| crystal | symmetry | system | theory | remark | calculated Eg (direct) [eV] | measured |
|---|---|---|---|---|---|---|
| wurtzite indium(III) nitride | No. 186 | (10-10) surface plane, 12.4 Å film | hybrid DFT (HSE06) | - | 0.833 | bulk InN (P63mc): band gap 0.71 eV (10 K) |
| tin(IV) selenide | No. 227 | (001) surface plane, 8.3 Å film | HSE06@PBE | - | 1.025 | SnSe2 (phase not stated): smallest direct gap 1.97 eV (single crystal, 77 K, allowed direct transitions, n-type, optical absorption) |
| barium metatantalate | No. 55 | - | HSE06@PBE | - | 5.310 | BaTa2O6 (tetragonal, P4/mbm): band gap 3.8 eV |
| TiSnS4 | No. 74 | (110) surface plane, 12.5 Å film | hybrid DFT (HSE06) | - | 1.350 | - |
| germanium diselenide | No. 122 | - | GLLB-SC | - | 2.820 | GeSe2 (P21/c): band gap 2.5 eV (crystalline) |
| ordered Sc0.5In0.5N | No. 123 | - | LAK | - | 1.725 | - |
| stannic oxide | No. 154 | (0001) surface plane, 8.3 Å film | DFT-PBE | - | 1.906 | bulk SnO2 (rutile, P42/mnm): band gap 3.8 eV (powder, UV-vis-NIR diffuse reflectance) |
| SnPb2Ge3 | I-4m2 | (100) surface, 4.5 Å film | DFT-PBE | - | 0.414 | - |
| rock-salt NaBr | Fm-3m | - | DFT (LDA) | - | 3.864 | band gap 7.5 eV (NaCl structure) |
| zinc-blende Si0.5Ge0.5 | - | (110) surface plane, 5.9 Å film, hydrogen-capped | PBE0@PBE | - | 2.818 | - |
| Cd3SSe2 | No. 44 | (010) surface plane, 19.1 Å film | WC | - | 0.994 | - |
| thortveitite-type indium disilicate | - | - | HSE06@PBE | - | 4.503 | - |
| hafnia | No. 137 | (100) surface plane, 3.6 Å film | rev-vdW-DF2 | - | 3.961 | bulk HfO2 (monoclinic, P21/c): smallest direct gap 5.61 eV (powder, 300 K, diffuse reflectance) |
| B3AlP2As2 | No. 8 | - | HSE06+D3(BJ) | - | 1.291 | - |
| monoclinic GaAlO3 | C2/m | - | HSE06@PBE | - | 5.133 | GaAlO3 (alloy, R-3c): band gap 6.45 eV (film, XPS energy-loss onset) |
| HfGeTe4 | No. 36 | (110) surface plane, 7.7 Å film | PBE0@PBE | - | 1.645 | - |
| antimony sulfide | No. 12 | free-standing 2D crystal, 1 layer | revPBE+D3(BJ) | - | 1.350 | bulk Sb2S3 (Pnma): smallest direct gap 1.72 eV (single crystal, optical absorption) |
| Rb2S3 | Cmc21 | (100) surface, 7.4 Å film | DFT-PBEsol | - | 1.643 | - |
| Tl2TiF6 | No. 164 | - | HSE03 | - | 4.673 | - |
| ordered Zn0.5Cd0.5O | No. 123 | (110) surface plane, 6.9 Å film | DFT (r2SCAN) | - | 1.946 | - |
| In2NP | No. 156 | (11-20) surface plane, 7.8 Å film | hybrid DFT (HSE06) | - | 1.232 | - |
| BiSbGa2Te6 | No. 6 | free-standing 2D crystal, 1 layer | DFT (LDA) | - | 0.428 | - |
| ordered In0.75Ga0.25Sb | No. 8 | (010) surface plane, 6.9 Å film | DFT-PBE | - | 0.474 | - |
| In4AlPAs4 | No. 160 | (11-20) surface plane, 4.3 Å film | DFT-PBE | - | 1.729 | - |
| quartz (silicon dioxide) | No. 154 | (0001) surface plane, 5.5 Å film | LAK | - | 4.101 | bulk SiO2 (P42/mnm): optical gap 8.75 eV (single crystal, 290 K, optical absorption threshold) |
| LiZnSb | P63mc | (11-20) surface, 8.7 Å film | HSE06@PBE | - | 1.379 | - |
| carbon | No. 166 | free-standing 2D crystal, 2 layers | DFT (r2SCAN) | doubtful: the gap is so narrow that the bands may be crossed or inverted | 0.019 | bulk C (diamond, Fd-3m): smallest direct gap 7.3 eV (298 K) |
| Ga4TeSeS2 | No. 8 | free-standing 2D crystal, 2 layers | rev-vdW-DF2 | - | 0.848 | - |
| In2GaPAs2 | No. 156 | (11-20) surface plane, 8.3 Å film | hybrid DFT (HSE06) | - | 1.821 | - |
| SnSi2 | No. 141 | - | DFT (r2SCAN) | - | 0.239 | - |
| 2H-SnS2 | P-3m1 | sheet, 2 layers | HSE06@PBE | - | 2.556 | bulk SnS2 (CdI2 type (C6), P-3m1): smallest direct gap 2.88 eV (direct transition, optical absorption) |
| GST124 | No. 160 | - | DFT (LDA) | doubtful: the gap is so narrow that the bands may be crossed or inverted | 0.190 | - |